DFT results

AlAsO4 (P21) by DFT (PBEsol) => volume per atom 16.7 Å³/atom [measured: AlAsO4 (P3121): volume 13.68 Å³/atom (diffraction)]
Fe1 Li1 O6 Zr2 (R3) by HSE06 hybrid DFT => lowest zone-centre optic mode frequency (negative when imaginary) 160.2 1/cm
Al2 B1 Ga1 P4 (Amm2) by DFT (PBEsol) (remark: without LO-TO splitting) => highest phonon wavenumber at q = 0 (without LO–TO splitting) 600 1/cm
Ca4Pd4ZnHg (C2/m) by r2SCAN meta-GGA => formation enthalpy -0.70 eV atom⁻¹
Li2HgS2 (I4/mmm) by DFT (PBEsol) => formation enthalpy -0.80 eV atom⁻¹
S1 Se3 Zn4 (I$\bar{4}$2m), +2% [001] uniaxial strain by r2SCAN meta-GGA => volume per atom 22.0 Å³/atom
Ge1 Ni2 Si1 Ti2 (R3m) by DFT (PBEsol) => elastic Debye temperature θ$_{D}$ 542.0 K
Pt2Mo-type VNi$_{2}$ (Immm) by PET-OMAD-S (machine-learned potential) (remark: without LO-TO splitting) => highest phonon wavenumber at q = 0 (without LO–TO splitting) 279 1/cm